When a Mn-on-Fe substitution (Mn_Fe) in FeAl₃Si₂ (No. 60) (1 out of 4) is calculated with HSE06 hybrid DFT, the substitution energy is 0.77 eV. When anatase TiO₂ (101) (film thickness 3.5 Å) is calculated with r2SCAN meta-GGA, the ionization potential (IP) is 8.15 eV. When the (101) surface of TiO2 (I41/amd) is measured, the ionisation energy is 8.07 eV ((101) face, photoelectron spectroscopy). When HfZrSn (No. 62) is calculated with DFT (PBEsol), the Debye temperature (elastic) is 282.9 K. We ran HSE12s on CoPtCuAl5 (P4mm) and found that its DOS within ~0.2 eV of EF is 0.260 states/eV per atom, its electron spin polarization in an energy window around EF is 0.95 % and its maximum local spin moment is 1.567 Bohr magnetons. When a Hf-on-Ti substitution (Hf_Ti) (site 2 of 2) in Ti₂AgAl₃ (No. 156) (1 out of 8) is calculated with HSE06 hybrid DFT, the substitution energy is 0.24 eV. When CsNa₂CuS₂ (No. 139) is calculated with DFT (PBEsol), the min. optical phonon freq. at Γ (imag. as negative) is 27.86 cm⁻¹, the mean clamped-ion dielectric constant is 3.854, the direction-averaged n(0) is 1.963 and the birefringence Δn (ne − no) is 0.163. When MgCd₂SSe₂ (No. 36) is calculated with PBEsol+D3, the electron effective mass is 0.13 mₑ. We ran r2SCAN meta-GGA on a (10-10)-oriented slab of Nb₄V₂C₃ (t_film ≈ 9 Å, surface ∥ parent {11-20}_hex) and found that its DOS within ~0.2 eV of EF is 0.593 states/eV per atom. We ran GAM on Ni₂PtF₈ (No. 12) (remark: not the ground state; doubtful) and found that its electron effective mass is 2.22 mₑ. We ran DFT-LDA on a neutral missing In atom (V_In) (next to 2 Co and 8 In) in CoIn₈ (No. 157) (27-site supercell) and found that its DOS within ~0.4 eV of EF is 0.586 states/eV per atom. We ran TM on a vanadium-on-Ti substitution in SnB₂TiO₆ (No. 148) (1 out of 4) (remark: doubtful: it includes the strain energy of another functional's geometry) and found that its substitution energy is 2.52 eV. We ran r²SCAN+rVV10+SOC on a neutral missing Se atom (V_Se) (site 3 of 3) in CdSe (No. 160) (42-atom supercell, Cd-rich conditions) (remark: doubtful: it includes the strain energy of another functional's geometry) and found that its defect formation energy is 1.92 eV.